According to LDA+SOC, ordered TiS1.5Te0.5 (No. 156) has a computed band gap of 0.00 eV.
At the r²SCAN level, AlBi2N3 (No. 164) (at a pressure of 3 GPa) shows a computed band gap of 0.00 eV.
At the GGA-PBEsol level, Sn2PbCaO6 (No. 123) (at a pressure of 10 GPa) shows a computed band gap of 2.31 eV.
At the rev-vdW-DF2 level, MgLi4 (No. 12) shows a computed band gap of 0.00 eV.
At the rev-vdW-DF2 level, Zr4S2SeTe5 (No. 6) shows a computed band gap of 0.00 eV.
At the HSE06@PBE level, ordered AlP0.5Sb0.5 (No. 160) (+2.4% shear, axes [1-100] and [11-20]) shows a computed band gap of 0.85 eV.
According to GGA-PBE, Ga2Mg3Pt3 (No. 25) has a computed band gap of 0.00 eV.
According to PBE0@PBE, LiBSiSe4 (No. 82) has a computed band gap of 4.12 eV.
According to PBE0@PBE, Cd3Zn3SeTe5 (Cm) has a computed band gap of 1.83 eV.
According to GW (G0W0 from LDA), zinc-blende PbTe has a computed band gap of 1.16 eV. Experiment gives PbTe (Fm-3m) a band gap of 0.3 eV (298 K).
At the GW (G0W0 from PBE) level, WTeO6 (No. 148) (+3% isotropic strain within the (0001) plane) shows a computed band gap of 2.70 eV.
According to DFT-LDA, CoSb6Te2 (No. 189) (at a pressure of 2 GPa) has a computed band gap of 0.00 eV.
According to GGA-PBEsol, AgNO3 (R3c) (-1% uniaxial strain along [0001]) has a computed band gap of 1.56 eV.
According to PBE0@PBE, SnZrSr2O6 (No. 123) (at a pressure of 9 GPa) has a computed band gap of 5.41 eV.
At the B3LYP level, HgCd4Mg3Se8 (No. 6) (+2% isotropic strain within the (010) plane) shows a computed band gap of 2.06 eV.
At the GW (G0W0 from PBE) level, CsI (Fm-3m) (-3% biaxial strain in the (001) plane) shows a computed band gap of 6.01 eV. In experiments on CsI (Pm-3m), the band gap is 6.0 eV (approximate, undoped).
According to HSE06@PBE, Ga2In2SSe3 (No. 156) (-1.2% isotropic strain within the (0001) plane) has a computed band gap of 1.48 eV.
According to r²SCAN, corundum-type Ti2O3 (R-3c) (+1.5% uniaxial strain along [0001]) has a computed band gap of 0.00 eV. Measurements on unstrained Ti2O3 (corundum, R-3c) find a band gap of 0.2 eV (optical conductivity).
According to GGA-PBE, Al2Ni2CoTi (No. 156) (+2% isotropic strain within the (0001) plane) has a computed band gap of 0.00 eV.
According to HSE03, HfTiNi2Sn2 (Pmn21) (+4.5% biaxial strain in the (100) plane) (remark: doubtful: the gap is so narrow that the bands may be crossed or inverted) has a computed band gap of 0.09 eV.
At the PBE0 level, ordered In0.75Ga0.25N (No. 215) shows a computed band gap of 1.69 eV.
According to HSE06@PBE, TaAlO4 (No. 65) (-1% isotropic strain within the (100) plane) has a computed band gap of 3.68 eV.
At the B3PW91 level, cubic SnCsI3 (-2.4% isotropic strain within the (111) plane) shows a computed band gap of 1.02 eV.
According to r²SCAN, D022 Al3Ta (No. 139) (ε_[001] = +2%, uniaxial) has a computed band gap of 0.00 eV. Measurements on unstrained Al3Ta (I4/mmm) find a band gap of 0 eV (metallic, no gap).
According to GGA-PBEsol, Zr4Hf2CS5 (No. 156) has a computed band gap of 0.00 eV.
At the HSE level, SnMgN2 (No. 160) (in the MgGeN2 lattice) shows a computed band gap of 1.48 eV. When unstrained SnMgN2 (alloy, Fm-3m) is measured, the band gap is 2.3 eV.
At the PBE0@PBE level, ordered Hf0.25Zr0.75O2 (No. 38) shows a computed band gap of 6.89 eV.
At the r²SCAN level, lautite (CuAsS) (+2% (001) biaxial strain, out-of-plane dimension fixed) shows a computed band gap of 0.00 eV.
According to PW91, Ti3WSi4 (No. 6) (ε_[100] = +0.5%, uniaxial) has a computed band gap of 0.00 eV.
At the AM05 level, ordered Sc0.5In0.5N (No. 6) (ε_[100] = -3%, uniaxial) shows a computed band gap of 1.33 eV.
According to r²SCAN+SOC, InGaPAs (P-4m2) has a computed band gap of 0.57 eV.
According to DFT-LDA, SnCs2BrI5 (No. 107) has a computed band gap of 0.00 eV. As measured, SnCs2BrI5 (alloy, Fm-3m) has a band gap of 1.38 eV (film, optical absorption edge).